Computed values

HfWO5 (Cc), on the lattice of TiWO5 by HSEsol → computed direct gap E$_{g}$,dir 3.216 eV
Ba3 Hf1 O9 Ti2 (Cmmm) by revPBE → computed direct gap E$_{g}$,dir 2.221 eV
h-BN-type MgO by DFT-r2SCAN → computed direct gap E$_{g}$,dir 4.054 eV; vs measured: MgO (Fm-3m): band gap 7.83 eV
Bi5 Sb3 Se12 (Pm), [100], [010] shear strain component = +5.4% by DFT-PBE → computed direct gap E$_{g}$,dir 0.944 eV
W2MoO9 (P-3m1), +1% biaxial strain in the (0001) plane by HSE06@PBE → computed direct gap E$_{g}$,dir 2.099 eV
wurtzite BP, (0001) in-plane biaxial strain of +1% by GW (G₀W₀@PBE) → computed direct gap E$_{g}$,dir 3.545 eV; vs measured: BP (F-43m): smallest direct gap 4.25 eV (film, photo- and electroreflectance)
Be1 O4 Te1 (I-4) by GW (G₀W₀@PBE) → computed direct gap E$_{g}$,dir 5.880 eV
O4 Si1 Sn1 (Pmma) by revPBE → computed direct gap E$_{g}$,dir 2.459 eV
SnHgSTe (R3m) by DFT (LDA) (remark: doubtful: the gap is so narrow that the bands may be crossed or inverted) → computed direct gap E$_{g}$,dir 0.355 eV
B3 N2 P1 (Cm) by GW (G₀W₀@PBE) → computed direct gap E$_{g}$,dir 2.573 eV
K6 O7 Si2 (P2$_{1}$/c) by PBE0@PBE → computed direct gap E$_{g}$,dir 6.107 eV
stishovite (SiO$_{2}$) by LDA+U → computed direct gap E$_{g}$,dir 5.673 eV; vs measured: optical gap 8.75 eV (single crystal, 290 K, optical absorption threshold)
Hf1 S4 Sn1 (P3m1), (0001) in-plane biaxial strain of -2% by GW (G₀W₀@LDA) → computed direct gap E$_{g}$,dir 2.530 eV
MoSeTe (R3m) by DFT-HSE06 → computed direct gap E$_{g}$,dir 1.800 eV
GaAlBN3 (P3m1), at 3 GPa by HSE06@PBE → computed direct gap E$_{g}$,dir 4.689 eV
As1 Li6 P1 (P-6m2), (10-10) in-plane biaxial strain of +4.5% by DFT-PBE → computed direct gap E$_{g}$,dir 1.432 eV
Na1 Nb1 O6 Sb2 (P4mm), at 1 gigapascals by HSE06@PBE → computed direct gap E$_{g}$,dir 2.290 eV
spinel Hf$_{3}$N$_{4}$ by HSE06@PBE → computed direct gap E$_{g}$,dir 2.233 eV; vs measured: Hf3N4 (cubic Th3P4 type, I-43d): band gap 1.8 eV (nearly direct; spectroscopy combined with theory, soft X-ray spectroscopy)
Cd1 Cl2, nanosheet, -1% equibiaxial in-plane strain by DFT-HSE06 → computed direct gap E$_{g}$,dir 5.545 eV
Br1 Pb2 Sb1 (P3m1), (0001) in-plane biaxial strain of -0.75% by PBE0@PBE → computed direct gap E$_{g}$,dir 1.357 eV
Au1 Br1, nanosheet, +3% in-plane uniaxial strain perpendicular to the shortest lattice vector by HSEsol → computed direct gap E$_{g}$,dir 3.016 eV
TiO2 (P3221), -1.6% biaxial strain in the (0001) plane by PBE0 → computed direct gap E$_{g}$,dir 5.737 eV; vs measured: unstrained TiO2 (anatase, I41/amd): smallest direct gap 3.5 eV
Pb3 Se2 Sn2 Te3 (I4mm) by DFT-PBE → computed direct gap E$_{g}$,dir 0.292 eV
Al1 As2 Ga2 P1 (I-4m2) by PBE0@PBE → computed direct gap E$_{g}$,dir 2.769 eV